Simulation summary

We ran PBEsol on orthorhombic As3 Ga1 In2 (space group Imm2, no. 44) and found that its atomic volume is 26.3 Å^3/atom. We ran PBE on rhombohedral Al1 In1 O3 (space group R32, no. 155) and found that its atomic volume is 10.9 Å^3/atom. When a sheet of Pt3TeS2Se3 (-2% biaxial strain in its plane) is calculated with LDA, the CBM depth below vacuum is 4.48 eV. When a two-dimensional (2D) nanosheet of Bi1 Sb1 Te3 is calculated with LDA, the CBM depth below vacuum is 4.56 eV. When rocksalt RbCl (lattice fixed to that of KCl) is calculated with HSE06@PBE, the theoretical energy gap is 6.59 eV. In experiments on unstrained RbCl (Fm-3m), the band gap is 8.3 eV. When rhombohedral Cl1 Mg2 P1 (space group R3m, no. 160) is calculated with r2SCAN (remark: doubtful), the hole effective mass (harmonic mean over directions) is 0.480 m_0. We ran PBE on rhombohedral O3 Sn1 Zn1 (space group R3c, no. 161) (+3% biaxial strain parallel to (0001)) (remark: doubtful) and found that its static εr is 22.0. We ran MEAM (force field) on cubic Fe5 Mn3 (space group Im-3m, no. 229) and found that its atomic volume is 11.9 Å^3/atom. We ran r2SCAN+rVV10 on 2H-MoTe2 (space group P63/mmc) (at 1.5 GPa) and found that its minimum optical phonon frequency ω_min at the Γ point (imaginary modes negative) is 28.76 cm^-1. We ran vdW-DF-cx on orthorhombic Ag1 Li1 P2 Y1 (space group Pmmm, no. 47) (+2% [010] uniaxial strain, lateral dimensions fixed) and found that its electronic density of states near the Fermi level (within about 0.2 eV) is 0.440 states/eV per atom, its elastic strain energy is 3.267 meV atom⁻¹ and its uniaxial stress (tension positive) is 3.034 GPa. When chalcopyrite MgSiN₂ (space group I-42d, no. 122) is calculated with PBEsol, the theoretical minimum direct band gap is 3.560 eV. Experimentally, MgSiN2 (Pna21) has a smallest direct gap of 6.35 eV (film, optical transmittance). When hexagonal B1 Ga1 N1 P1 (space group P-6m2, no. 187) (+0.5% biaxial strain parallel to (0001)) is calculated with r2SCAN+rVV10, the electron effective mass is 0.25 m_0. We ran MACE-MPA-0 (machine-learned potential) on orthorhombic Al1 In2 P2 Sb1 (space group Imm2, no. 44) (-1% biaxial strain parallel to (001)) and found that its atomic volume is 27.1 Å^3/atom. When Ni (space group Fm-3m) is calculated with PBEsol, the electronic density of states near the Fermi level (within about 0.2 eV) is 1.620 states/eV per atom, the mean Fermi velocity ⟨vF⟩ is 2.935 10⁵ m/s, the spin polarization around the Fermi energy is -79.21 % and the highest spin magnetic moment among all atomic sites is 0.695 Bohr magnetons. In experiments on it, the ordered moment is 0.6 μB (fcc, for Ni, 0 K, neutron diffraction). We ran MACE-MPA-0 (machine-learned potential) on tetragonal Ni2 Pd1 Si3 (space group P4mm, no. 99) and found that its minimum optical phonon frequency ω_min at the Γ point (imaginary modes negative) is 66.45 cm^-1. We ran PBE on WGa3 (space group I4/mmm) (remark: doubtful: the cell is unstable against strain in DFT) and found that its elastic stiffness coefficient c11 is 106.4 GPa, its elastic stiffness coefficient c12 is 205.4 GPa, its elastic stiffness coefficient c13 is 92.73 GPa, its elastic stiffness coefficient c33 is 214.2 GPa and its elastic stiffness coefficient c44 is 44.64 GPa. When trigonal Al1 Ga2 In3 N6 (space group P3m1, no. 156) (+1.5% uniaxial deformation along [11-20]) is calculated with GFN1-xTB (tight binding), the atomic volume is 15.1 Å^3/atom. We ran PBE on tetragonal O2 V1 (space group I4₁/amd, no. 141) and found that its electronic density of states near the Fermi level (within about 0.4 eV) is 0.624 states/eV per atom, its spin polarization around the Fermi energy is 97.71 %, its highest spin magnetic moment among all atomic sites is 1.067 Bohr magnetons and its energy per atom referenced to the Pnma structure is 18.66 meV atom⁻¹. We ran PBE on tetragonal Li1 Rh2 Si2 (space group P4/mbm, no. 127) and found that its ΔEf is -0.76 eV/atom. We ran LDA on cubic Ag1 Br1 (space group F-43m, no. 216) and found that its theoretical energy gap is 0.89 eV. When Ag1 Br1 (Fm-3m) is measured, the band gap is 2.8 eV (probably from optical gap). When R8 Si (space group R-3) (at 7.5 GPa) is calculated with LDA, the atomic volume is 16.2 Å^3/atom. Experimentally, Si (Fd-3m) at ambient pressure has a volume of 20.02 Å³/atom (diffraction). When MgZnSnSe4 (space group Ama2) is calculated with PBEsol, the atomic volume is 26.4 Å^3/atom. We ran PBE on tetragonal As2 Ba1 Mo2 (space group I4/mmm, no. 139) and found that its electronic density of states near the Fermi level (within about 0.2 eV) is 0.665 states/eV per atom. We ran PBE on trigonal Cd2 Hg1 S2 Se1 (space group P3m1, no. 156) (+0.8% biaxial strain parallel to (0001)) (remark: doubtful: the gap is so narrow that the bands may be crossed or inverted) and found that its theoretical minimum direct band gap is 0.039 eV. When cubic Mn1 W3 (space group Pm-3n, no. 223) (lattice fixed to that of W₃Re) is calculated with PBEsol, the magnetic moment is 0.21 μB/atom. We ran PET-OMat-S (machine-learned potential) on tetragonal Mn2 O7 Sr3 (space group I4/mmm, no. 139) and found that its atomic volume is 12.7 Å^3/atom. When trigonal Ag2 Cu1 Sn1 (space group P3m1, no. 156) (under 2.5 GPa pressure) is calculated with PBE, the atomic volume is 18.2 Å^3/atom. When orthorhombic Nb1 Si4 Ti1 (space group F222, no. 22) (+1% biaxial strain parallel to (100)) is calculated with PBEsol, the electronic density of states near the Fermi level (within about 0.2 eV) is 0.271 states/eV per atom, the elastic strain energy is 3.399 meV atom⁻¹ and the average of the two in-plane principal stresses (tension taken as positive) is 3.990 GPa. We ran RPBE on rutile-type WO₂ and found that its electronic density of states near the Fermi level (within about 0.2 eV) is 0.262 states/eV per atom. When monoclinic Ge1 Si3 Ta1 Ti1 (space group C2, no. 5) (-2.4% biaxial strain parallel to (100)) is calculated with PET-OMAD-S (machine-learned potential), the atomic volume is 13.9 Å^3/atom. When orthorhombic S2 V1 (space group Pnnm, no. 58) is calculated with PBE, the atomic volume is 17.5 Å^3/atom. When a sheet of V2O5 is calculated with HSE06, the ionisation energy is 9.90 eV.